According to PBEsol, ordered RbAl₀.₂₅Ga₀.₇₅Si₀.₅Ge₀.₅ [No. 44] (+0.8% uniaxial strain parallel to [001]) (remark: without LO-TO splitting) has a highest phonon wavenumber at q = 0 (without LO–TO splitting) of 424 cm⁻¹. At the PET-OMat-S (machine-learned potential) level, TiIrGa₅ [No. 123] (remark: without LO-TO splitting) shows a highest phonon wavenumber at q = 0 (without LO–TO splitting) of 240 cm⁻¹. At the PBEsol level, Hf₂InN [No. 166] (remark: doubtful: two programs disagree under PBEsol; without LO-TO splitting) shows a highest phonon wavenumber at q = 0 (without LO–TO splitting) of 541 cm⁻¹. According to PBEsol, CaCuPtSi₂ [No. 119] ((001) plane strained biaxially by +1.2%) (remark: without LO-TO splitting) has a highest phonon wavenumber at q = 0 (without LO–TO splitting) of 407 cm⁻¹. At the PET-MAD-S 1.6 (machine-learned potential) level, A15 V₃Sn (-0.5% uniaxial strain parallel to [110]) (remark: without LO-TO splitting) shows a highest phonon wavenumber at q = 0 (without LO–TO splitting) of 264 cm⁻¹. At the r2SCAN level, PtAl5 [P-3m1] (remark: without LO-TO splitting) shows a highest phonon wavenumber at q = 0 (without LO–TO splitting) of 363 cm⁻¹. At the PET-MAD-S 1.6 (machine-learned potential) level, Si3GeC6 [Cm] (+1.5% biaxial strain in the (100) plane, other dimensions held) (remark: without LO-TO splitting) shows a highest phonon wavenumber at q = 0 (without LO–TO splitting) of 957 cm⁻¹. At the PBEsol level, pyrite-type platinum pernitride ((001) plane strained biaxially by +1.6%) (remark: without LO-TO splitting) shows a highest phonon wavenumber at q = 0 (without LO–TO splitting) of 890 cm⁻¹. When unstrained PtN2 (Pa-3) is measured, the highest zone-centre phonon is 891 cm⁻¹ (Raman). At the SevenNet-0 (machine-learned potential) level, Ge5Si2C [P3m1] (remark: without LO-TO splitting) shows a highest phonon wavenumber at q = 0 (without LO–TO splitting) of 676 cm⁻¹. At the r2SCAN level, Ba₂CoSn [No. 160] (remark: without LO-TO splitting) shows a highest phonon wavenumber at q = 0 (without LO–TO splitting) of 155 cm⁻¹. According to r2SCAN, CsY2TlSe4 [P-6m2] (+1% uniaxial strain along [0001]) (remark: without LO-TO splitting) has a highest phonon wavenumber at q = 0 (without LO–TO splitting) of 229 cm⁻¹. According to HSE06, Ga3AlPAs3 [P3m1] (-2% biaxial strain in the (0001) plane) (remark: without LO-TO splitting) has a highest phonon wavenumber at q = 0 (without LO–TO splitting) of 395 cm⁻¹. According to r2SCAN, scheelite LuNbO4 [I41/a] (+0.5% biaxial strain in the (001) plane) (remark: without LO-TO splitting) has a highest phonon wavenumber at q = 0 (without LO–TO splitting) of 794 cm⁻¹. According to PBEsol, SbRhF₆ [No. 148] (remark: without LO-TO splitting) has a highest phonon wavenumber at q = 0 (without LO–TO splitting) of 515 cm⁻¹. According to HSEsol, GdPdZn₂Al [No. 44] (remark: without LO-TO splitting) has a highest phonon wavenumber at q = 0 (without LO–TO splitting) of 274 cm⁻¹. At the PBEsol level, RbNa₂SbO₄ [No. 121] ((001) in-plane biaxial strain of +3%, no out-of-plane cell relaxation) (remark: without LO-TO splitting) shows a highest phonon wavenumber at q = 0 (without LO–TO splitting) of 691 cm⁻¹.